Calculated properties

Si3C5 (space group P-43m) / rSCAN (remark: without LO-TO splitting) / top zone-centre optical mode: 917 cm⁻¹
Ga5P3As2 (space group R3m) / PET-MAD-S 1.6 (machine-learned potential) (remark: without LO-TO splitting) / top zone-centre optical mode: 373 cm⁻¹
KLiSnN2 (space group P-4m2) / PBEsol (remark: without LO-TO splitting) / top zone-centre optical mode: 554 cm⁻¹
GeSe, two-dimensional crystal / PBEsol (remark: without LO-TO splitting) / top zone-centre optical mode: 283 cm⁻¹
HgCdSeTe (space group Pmm2) / PBE+D3 (remark: without LO-TO splitting) / top zone-centre optical mode: 173 cm⁻¹
ZrTiN2 (space group P4/mmm), +1% uniaxial strain along [001] / optB88-vdW (remark: without LO-TO splitting) / top zone-centre optical mode: 561 cm⁻¹
Mg2ZnO3 (space group P-3m1), ε_biax = +2% in the (0001) plane / PBEsol (remark: without LO-TO splitting) / top zone-centre optical mode: 593 cm⁻¹
KBiSn2O6 (space group P4/mmm) / MACE-MPA-0 (machine-learned potential) (remark: without LO-TO splitting) / top zone-centre optical mode: 719 cm⁻¹
Pd3Li (space group Pm-3m), same cell size and shape as Pd3Sn / PET-OMAD-S (machine-learned potential) (remark: without LO-TO splitting) / top zone-centre optical mode: 289 cm⁻¹
KSrNb2O6 (space group P4/mmm) / MACE-MPA-0 (machine-learned potential) (remark: without LO-TO splitting) / top zone-centre optical mode: 625 cm⁻¹
YScInN3 (space group P3m1) / PBE (remark: without LO-TO splitting) / top zone-centre optical mode: 573 cm⁻¹
Ga2SeS (space group R3m) / PBE+D3(BJ) (remark: without LO-TO splitting) / top zone-centre optical mode: 331 cm⁻¹; vs expt.: GaSe0.5S0.5 (alloy, layered hexagonal, P63/mmc): highest zone-centre phonon = 340 cm⁻¹ (Raman spectroscopy)
ordered Ge0.25Si0.75 (space group Pmn2_1), ε_biax = +0.75% in the (001) plane / MACE-MPA-0 (machine-learned potential) (remark: without LO-TO splitting) / top zone-centre optical mode: 397 cm⁻¹; vs expt.: Ge0.25Si0.75 (diamond-type random alloy, Fd-3m): highest zone-centre phonon = 502 cm⁻¹ (film, 300 K, Raman scattering)
Cd5S2SeTe2 (space group I-4m2) / LDA (remark: without LO-TO splitting) / top zone-centre optical mode: 280 cm⁻¹
SnGeSeTe (space group R3m) / r²SCAN (remark: without LO-TO splitting) / top zone-centre optical mode: 178 cm⁻¹
2H-SiC, ε_biax = -1.5% in the (0001) plane / non-SCC DFTB (tight binding) (remark: without LO-TO splitting) / top zone-centre optical mode: 881 cm⁻¹; vs expt.: unstrained SiC (3C (zinc blende), F-43m): highest zone-centre phonon = 797.5 cm⁻¹ (292 K, FTIR reflectance)
ordered Sc0.75Al0.25N (space group C2/m), ε_biax = -1.6% in the (001) plane / PBEsol (remark: without LO-TO splitting) / top zone-centre optical mode: 684 cm⁻¹
Mg4SnS3Te2 (space group I4mm) / SevenNet-l3i5 (machine-learned potential) (remark: without LO-TO splitting) / top zone-centre optical mode: 347 cm⁻¹
InAl2BP4 (space group R3m) / PET-MAD-S 1.6 (machine-learned potential) (remark: without LO-TO splitting) / top zone-centre optical mode: 713 cm⁻¹
In2AlNAs2 (space group I-4m2) / PET-MAD-S 1.6 (machine-learned potential) (remark: without LO-TO splitting) / top zone-centre optical mode: 439 cm⁻¹
Sb2Se2Te, two-dimensional crystal, both in-plane lattice constants changed by -1.5% / LDA (remark: without LO-TO splitting) / top zone-centre optical mode: 208 cm⁻¹
InScO3 (space group P6_3/mmc) / PBE (remark: without LO-TO splitting) / top zone-centre optical mode: 612 cm⁻¹
MoSnS4 (space group P-4m2) / LDA (remark: without LO-TO splitting) / top zone-centre optical mode: 354 cm⁻¹
rock salt AgCl (space group Fm-3m), ε_biax = +1.5% in the (110) plane / PBEsol (remark: without LO-TO splitting) / top zone-centre optical mode: 128 cm⁻¹; vs expt.: unstrained AgCl (Fm-3m): highest zone-centre phonon = 119 cm⁻¹ (25 K, far-infrared reflection)